According to DFT-PBE, Ba3Pb2Ge7 [C2/m] has a volume of 27.8 Å³/atom.

According to PW91, Al2AsP [P-4m2] has a volume of 22.5 Å³/atom.

When GeBi2Te4 (R-3m) is measured, the volume is 29.61 Å³/atom (diffraction). According to rev-vdW-DF2, GeBi2Te4 [R-3m] has a volume of 32.5 Å³/atom.

According to DFT-PBE, Au3AgIn [P3m1] has a volume of 21.0 Å³/atom.

At the PET-OMAD-S (machine-learned potential) level, ordered Al0.2In0.4Ga0.4P [I-4m2] shows a volume of 22.2 Å³/atom.

According to PET-OMat-S (machine-learned potential), ordered CuIn0.5Al1.5 [Fmm2] has a volume of 16.2 Å³/atom.

According to DFT-PBEsol, ordered Hf0.5Zr0.5 [P-6m2] has a volume of 22.0 Å³/atom.

According to DFT-PBEsol, ordered In0.5Al0.5P0.5As0.5 [Pmn21] has a volume of 23.9 Å³/atom.